LaZn₂Al₂ (space group I4/mmm), compare: elements by RPBE -> volume in RPBE 20.63 Å³ per atom, formation energy in RPBE -0.445 eV per atom [lab value: volume = 20.29 Å³/atom (diffraction)]
BiInTe (space group Pnma), (001) slab by r2SCAN meta-GGA -> ionization potential 5.26 eV